## Na2LiRhH6 (P-3m1, No. 164), +1.6% (0001) biaxial strain, out-of-plane dimension fixed
GGA-PBEsol results
lowest q = 0 optical phonon frequency ν_opt (minus sign if imaginary): 128.4 cm-1

## CClN (Pmmn, No. 59)
HSE06+D3 results
lattice parameter a: 3.988 angstrom
unit-cell parameter b: 5.703 angstrom
unit-cell parameter c: 5.675 angstrom
volumetric mass density: 1.582 g/cm^3
avg. NN distance rNN: 1.306 angstrom
minimum first-shell coordination distance d_min of C: 1.157 angstrom
expt.: a = 3.977, b = 5.684, c = 5.74 Å (diffraction, on the paper's own axes)